Simulation summary

| Formula | Symmetry | System | Method | Remark | Result | experiment |
|---|---|---|---|---|---|---|
| Sn2Mo2S7Se | No. 6 | neutral selenium-on-molybdenum antisite (next to 6 S), supercell of 24 atoms | PBE+D3(BJ) | - | density of electronic states g(E) within roughly 0.4 eV on either side of the Fermi level 0.318 states/eV per atom | - |
| MnCo4Ni3 | No. 115 | neutral manganese vacancy defect, supercell of 32 atoms | DFT (PBEsol) | - | density of electronic states g(E) within roughly 0.4 eV on either side of the Fermi level 1.267 states/eV per atom; spin polarization around the Fermi energy -38.29 %; net magnetic moment of the simulation cell (spin only) 41.74 Bohr magnetons; largest single-site spin moment (m_max) 2.800 Bohr magnetons | - |
| Pt3SSe5 | P3m1 | In substituting for Pt (site 2 of 3), 1 in 12 | rev-vdW-DF2 | - | density of electronic states g(E) within roughly 0.4 eV on either side of the Fermi level 0.228 states/eV per atom | - |
| NbWS3Se | P3m1 | - | DFT (r2SCAN) | - | density of electronic states g(E) within roughly 0.4 eV on either side of the Fermi level 0.359 states/eV per atom | - |
| NiFe | C2/m | - | DFT (PBEsol) | - | density of electronic states g(E) within roughly 0.4 eV on either side of the Fermi level 1.074 states/eV per atom; spin polarization around the Fermi energy -51.41 %; largest single-site spin moment (m_max) 2.529 Bohr magnetons | NiFe (alloy, Fm-3m): ordered moment 2.6 μB (for Fe, neutron diffuse scattering) |
| CoNiSi2 | No. 47 | substitutional aluminum impurity at the cobalt site, (100)-oriented, in-plane biaxial strain of -3.6%, 1 of 8 sites doped | DFT (PBEsol) | - | density of electronic states g(E) within roughly 0.4 eV on either side of the Fermi level 0.457 states/eV per atom | - |
| Sn2SiC | No. 160 | neutral tin vacancy defect (4-fold site), supercell of 28 atoms | DFT (LDA) | - | density of electronic states g(E) within roughly 0.4 eV on either side of the Fermi level 0.203 states/eV per atom | - |
| SnGe7 | No. 38 | neutral tin vacancy defect, supercell of 32 atoms | DFT (r2SCAN) | - | density of electronic states g(E) within roughly 0.4 eV on either side of the Fermi level 0.165 states/eV per atom | - |
| fluorite-type nickel disilicide | - | neutral nickel vacancy defect, supercell of 24 atoms | SCAN | - | density of electronic states g(E) within roughly 0.4 eV on either side of the Fermi level 0.258 states/eV per atom | - |
| AgCuIn4 | No. 97 | - | DFT (LDA) | - | density of electronic states g(E) within roughly 0.4 eV on either side of the Fermi level 0.397 states/eV per atom | - |
| Ti3Hf2C2N3 | No. 160 | - | LAK | - | density of electronic states g(E) within roughly 0.4 eV on either side of the Fermi level 0.283 states/eV per atom | - |
| LaGa2 | Cmmm | neutral O interstitial, under -2.4% of biaxial strain in the (11-20) plane, 24-atom cell | DFT (PBEsol) | - | density of electronic states g(E) within roughly 0.4 eV on either side of the Fermi level 0.510 states/eV per atom | - |
| Hf2S2SeTe | No. 156 | substitutional chlorine impurity at the tellurium site, substitution level 1/4 | r2SCAN+D3(BJ) | - | density of electronic states g(E) within roughly 0.4 eV on either side of the Fermi level 0.276 states/eV per atom | - |
| B20 PtAl | - | neutral interstitial nitrogen atom, supercell of 32 atoms | DFT (PBE) | - | density of electronic states g(E) within roughly 0.4 eV on either side of the Fermi level 0.205 states/eV per atom | - |
| IrAgSi2 | Pmn21 | - | vdW-DF | - | density of electronic states g(E) within roughly 0.4 eV on either side of the Fermi level 0.344 states/eV per atom | - |
| Co3Ni2Si10 | R-3m | Au substituting for Ni, 25% Au | DFT (LDA) | - | density of electronic states g(E) within roughly 0.4 eV on either side of the Fermi level 0.264 states/eV per atom | - |
| YRh2Si2 | I4/mmm | - | rSCAN | - | density of electronic states g(E) within roughly 0.4 eV on either side of the Fermi level 0.408 states/eV per atom | - |
| PdTa2S3Se3 | - | substitutional bismuth impurity at the selenium site (site 1 of 3) in a sheet, substitution level 1/9 | DFT (PBE) | - | density of electronic states g(E) within roughly 0.4 eV on either side of the Fermi level 0.220 states/eV per atom | - |
| Fe8Co5Ni3 | No. 10 | substitutional gallium impurity at the cobalt site (next to 1 Co, 8 Fe and 3 Ni), substitution level 1/10 | DFT (PBEsol) | - | density of electronic states g(E) within roughly 0.4 eV on either side of the Fermi level 1.103 states/eV per atom; spin polarization around the Fermi energy -19.49 %; net magnetic moment of the simulation cell (spin only) 54.82 Bohr magnetons; largest single-site spin moment (m_max) 2.434 Bohr magnetons | - |
| MoReS2Te2 | Imm2 | As substituting for Te (next to 2 Mo and 1 Re), 12.5% As | SCAN | - | density of electronic states g(E) within roughly 0.4 eV on either side of the Fermi level 0.332 states/eV per atom | - |
| ThRhGa | No. 189 | - | DFT (PBEsol) | - | density of electronic states g(E) within roughly 0.4 eV on either side of the Fermi level 0.637 states/eV per atom | - |
| copper(II) bromide (CuBr2) | No. 12 | substitutional aluminum impurity at the copper site, doped with 25% aluminum and biaxially strained by -0.8% in the (001) plane | r2SCAN+D3(BJ) | doubtful: the average over energy may be far from the value at the Fermi level itself, and can even change the other way | density of electronic states g(E) within roughly 0.4 eV on either side of the Fermi level 0.519 states/eV per atom | - |
| Ti2CN | P4/mmm | - | DFT (PBE) | - | density of electronic states g(E) within roughly 0.4 eV on either side of the Fermi level 0.304 states/eV per atom | - |
| PtPdCo2Si4 | No. 6 | - | DFT (LDA) | - | density of electronic states g(E) within roughly 0.4 eV on either side of the Fermi level 0.288 states/eV per atom | - |
| ZrNb2CN2 | No. 12 | substitutional hafnium impurity at the zirconium site, substitution level 1/5 | DFT (PBEsol) | - | density of electronic states g(E) within roughly 0.4 eV on either side of the Fermi level 0.399 states/eV per atom | - |
| NbWS2Se2 | No. 156 | - | PBE+D3(BJ) | doubtful | density of electronic states g(E) within roughly 0.4 eV on either side of the Fermi level 0.384 states/eV per atom | - |
| In2GaTe2Se | No. 156 | substitutional lead impurity at the indium site (next to 6 Te), 25% Pb-doped | revTPSS | - | density of electronic states g(E) within roughly 0.4 eV on either side of the Fermi level 0.326 states/eV per atom | - |
| NbW3S8 | No. 187 | - | revPBE | - | density of electronic states g(E) within roughly 0.4 eV on either side of the Fermi level 0.186 states/eV per atom | - |
| SbNbS4 | P-6m2 | Mo substituting for Nb, 1 in 4 | DFT (PBE) | - | density of electronic states g(E) within roughly 0.4 eV on either side of the Fermi level 0.488 states/eV per atom | - |
| A15 V3Ir | No. 223 | substitutional nickel impurity at the iridium site, 25% Ni-doped | DFT (r2SCAN) | - | density of electronic states g(E) within roughly 0.4 eV on either side of the Fermi level 0.855 states/eV per atom | - |
| TiTaSi4 | No. 22 | - | DFT (r2SCAN) | - | density of electronic states g(E) within roughly 0.4 eV on either side of the Fermi level 0.265 states/eV per atom | - |
| HfTiH4 | R-3m | V substituting for Ti, 1 in 4 | DFT (PBEsol) | - | density of electronic states g(E) within roughly 0.4 eV on either side of the Fermi level 0.437 states/eV per atom | - |